r2SCAN+SOC gives Cs3P (Fm-3m) (at 2 GPa) a cell volume per atom of 37.3 Å³/atom. PET-MAD-S 1.6 (machine-learned potential) predicts that CuGaCd (Pmmm) (-2.25% biaxial strain parallel to (001)) has a cell volume per atom of 17.4 Å³/atom. GGA-PBE predicts that Na3PBr6 (Fm-3m) (at p = 1 GPa) has a cell volume per atom of 30.2 Å³/atom. r²SCAN gives BaHgS2 (R-3m) a cell volume per atom of 39.0 Å³/atom. Measurements on BaHgS2 (Pmc21) find a volume of 27.86 Å³/atom (296 K, diffraction). GGA-PBE predicts that 3C-aluminum nitride has a cell volume per atom of 10.7 Å³/atom. Experiment gives AlN (P63mc) a volume of 10.43 Å³/atom (diffraction). GGA-PBE predicts that IrCo2 (Immm) (+3% biaxial strain parallel to (010)) has a cell volume per atom of 12.4 Å³/atom. MACE-MPA-0 (machine-learned potential) predicts that ordered Mg0.5Zn0.5SnO3 (Cm) has a cell volume per atom of 12.8 Å³/atom. PET-OMAD-S (machine-learned potential) predicts that WO3 (P-421m) (-0.75% biaxial strain in the (001) plane) has a cell volume per atom of 13.9 Å³/atom. Experimentally, unstrained WO3 (P21/c) has a volume of 13.24 Å³/atom (diffraction). MACE-MPA-0 (machine-learned potential) predicts that La3Ti2N3O4 (I-4m2) (ε_[110] = +1%, uniaxial) has a cell volume per atom of 13.5 Å³/atom. MEAM (force field) gives L10 iron platinum (-0.5% biaxial strain parallel to (001)) a cell volume per atom of 13.3 Å³/atom. As measured, unstrained FePt (P4/mmm) has a volume of 13.70 Å³/atom (diffraction). GGA-PBE gives Mg4Cu3O7 (R-3m) a cell volume per atom of 9.6 Å³/atom. GGA-PBE predicts that ordered Ba0.5Ca0.5MnO3 (P4/mmm) (+1.5% biaxial strain parallel to (001)) (remark: not the ground state) has a cell volume per atom of 11.7 Å³/atom.